r2SCAN+U gives CsMnF4 [P4/mbm] a largest atomic moment of 3.30 μB, a magnetisation of 0.46 T and a lead of parallel spins over the best other order of 0.0 meV per magnetic atom. In experiments on CsMnF4 (P4/n), the ordered moment is 4 μB (for Mn, 2.2 K, neutron powder diffraction).

r2SCAN+rVV10 predicts that orthorhombic Li2MnCl4 [Cmmm] has a largest atomic moment of 4.42 μB, a magnetisation of 0.00 T and a lead of parallel spins over the best other order of -4 meV per magnetic atom.

r2SCAN+U+rVV10 gives monoclinic Sr4ZnCrO4(CO3)2 [C2] a largest atomic moment of 2.90 μB, a magnetisation of 0.00 T and a lead of parallel spins over the best other order of -7 meV per magnetic atom.

r2SCAN gives orthorhombic V3CAs [Pnma] a largest atomic moment of 1.00 μB, a magnetisation of 0.00 T, a size of the spin polarisation at Fermi level of 0.0 % and a lead of parallel spins over the best other order of -9 meV per magnetic atom.